{"compound": "Al₆PdCuSr₂", "space_group": "Amm2", "method": "r2SCAN+SOC", "density of states within about 0.4 eV of the Fermi level [states/eV per atom]": 0.383, "energy of mixing from SrPdAl3 and SrCuAl3 in the I4mm structure [meV/atom]": -1.341}
{"compound": "ordered LaAl₀.₂₅Ga₀.₇₅", "space_group": "Cm", "system": "+1% equibiaxial strain in (001)", "method": "r2SCAN meta-GGA", "longest distance from Ga to its first shell of neighbours [Å]": 2.656, "strain normal to the (001) plane [%]": -0.846}
{"compound": "InAlK₂O₄", "space_group": "P2/m", "method": "DFT-LDA", "formation energy [eV/atom]": -2.21}
{"compound": "RhTa₃", "space_group": "Pm3̄n", "method": "PET-OMAD-S (machine-learned potential)", "bulk modulus [GPa]": 210}
{"compound": "ordered Cd₀.₅Hg₀.₅Se", "space_group": "P4/mmm", "method": "HSE03", "calculated band gap [eV]": 0.00}
{"compound": "YBaSe₂F", "space_group": "P4/mmm", "method": "DFT-LDA", "volume [Å³/atom]": 25.5}
{"compound": "ZnSrO₂", "space_group": "R3̄m", "method": "r2SCAN meta-GGA", "lattice constant a [Å]": 3.813, "lattice constant c [Å]": 17.88, "density [g/cm³]": 4.095, "mean distance to the nearest neighbour [Å]": 1.938, "shortest distance from Sr to its first shell of neighbours [Å]": 2.525, "longest distance from Sr to its first shell of neighbours [Å]": 2.525}
{"compound": "SnRh", "space_group": "P2₁3", "method": "DFT (PBEsol)", "volume [Å³/atom]": 16.9, "measured": "volume 16.90 Å³/atom (diffraction)"}